## Co$_2$CaGeP in No. 107, in the SrCo$_2$GeP lattice
r²SCAN results
density of states within about 0.2 eV of the Fermi energy: 0.435 states/eV per atom
Drude ħω_p (rms average over x, y and z): 3.490 eV
ω$_p$ (basal plane): 3.624 eV
c-axis Drude plasma frequency: 3.206 eV
orientation-averaged ρλ product: 18.33 10⁻¹⁶ Ω m²
ρ$_{0λ}$ within the basal plane: 17.30 10⁻¹⁶ Ω m²

## CaAl2S4 in I422
evGW@r²SCAN results
calculated minimum vertical band gap: 6.094 eV
experimental value: CaAl2S4 (Fddd): optical gap = 4.83 eV (at 13 K, by optical absorption, on a single crystal)

## CoMnLa$_2$Si$_6$ in No. 38
r²SCAN results
density of states within about 0.4 eV of the Fermi energy: 0.441 states/eV per atom
largest normal-mode wavenumber at the simulation cell's Brillouin-zone center: 388.8 cm⁻¹
formation energy referenced to the I4mm phases of LaMnSi$_3$ and LaCoSi$_3$: -5.216 meV per atom

## Nb$_2$LuLaO$_8$ in No. 82, in the LaScNb$_2$O$_8$ lattice
LDA results
calculated minimum vertical band gap: 3.969 eV

## Zn$_5$CdMgSe$_7$ in No. 160
GGA-PBEsol results
lowest zone-centre optic mode frequency (negative when imaginary): 22.18 cm⁻¹

## TiSrO$_3$ in No. 74
r²SCAN results
one-third of the trace of the high-frequency dielectric tensor: 5.645
long-wavelength index of refraction (isotropic average): 2.376
experimental value: TiSrO3 (Pm-3m): electronic permittivity = 6.1 (refractive index squared), refractive index = 2.49 (average index, visible)

## Al$_2$ZrSr$_2$BaO$_9$ in No. 164, under biaxial strain of -0.5% in the (0001) plane
r²SCAN results
volume per atom: 12.2 Å3/atom

## Ga$_3$Al$_5$As$_4$Bi$_4$ in No. 160
r²SCAN-L results
remark: doubtful: it includes the strain energy of another functional's geometry
ΔH$_f$: -0.18 eV atom⁻¹

## SnLi$_2$F$_6$ in No. 162
SevenNet-0 (machine-learned potential) results
ΔH$_f$: -2.72 eV atom⁻¹

## Sn$_3$GeO$_8$ in No. 115, under biaxial strain of +2% in the (110) plane
r²SCAN+D3(BJ)-ATM results
low-frequency dielectric constant: 14.2

## Sn$_3$S$_4$Se$_2$ in No. 8
DD-r²SCANH results
calculated band-gap energy: 1.99 eV

## ScCo2Sn in Fm-3m, at 10 GPa
HSE06 results
remark: doubtful
lowest zone-centre optic mode frequency (negative when imaginary): 168.5 cm⁻¹

## RbCsGeCl$_4$ in No. 107
r²SCAN results
remark: without LO-TO splitting
highest Γ-point phonon frequency: 209 cm⁻¹

## Ga$_5$P$_3$Sb$_2$ in No. 160, under biaxial strain of +3% in the (11$\bar{2}$0) plane
HISS results
calculated band-gap energy: 0.26 eV

## Ca$_3$Ba$_2$Ge in No. 166
HSE06 results
volume per atom: 41.3 Å3/atom

## MgSnPBi in I212121
PET-OMAD-S (machine-learned potential) results
remark: without LO-TO splitting
highest Γ-point phonon frequency: 349 cm⁻¹

## TiTaSi$_4$ in No. 38
r²SCAN results
density of states within about 0.2 eV of the Fermi energy: 0.408 states/eV per atom
Drude ħω_p (rms average over x, y and z): 4.184 eV
orientation-averaged ρλ product: 14.17 10⁻¹⁶ Ω m²

## Al$_2$Au$_2$Se$_3$S in No. 1
GGA-PBEsol results
electron effective mass m*: 0.19 m0

## Al$_2$GeS in No. 122
SG4 results
θ$_D$ from elastic constants: 383.2 K

## YTaO4 in Cmc21, on the lattice of LaTaO4
r²SCAN results
calculated minimum vertical band gap: 4.239 eV
experimental value: unstrained YTaO4 (C2/c): optical gap = 5.0 eV (single crystal, absorption edge from Tauc plots of polarized transmittance)

## Hf2Zr2C in P4/mmm
BEEF-vdW results
ΔH$_f$: -0.28 eV atom⁻¹

## Cu$_2$ZrY in No. 38
HISS results
calculated band-gap energy: 0.00 eV

## In$_3$Zr in No. 139
r²SCAN+D3(BJ)-ATM results
density of states within about 0.2 eV of the Fermi energy: 0.327 states/eV per atom
avg. Fermi velocity v$_F$: 6.893 10⁵ m/s

## Cd$_2$InTlF$_4$Cl$_2$ in No. 107, P = 1 GPa
PET-OMat-S (machine-learned potential) results
volume per atom: 21.9 Å3/atom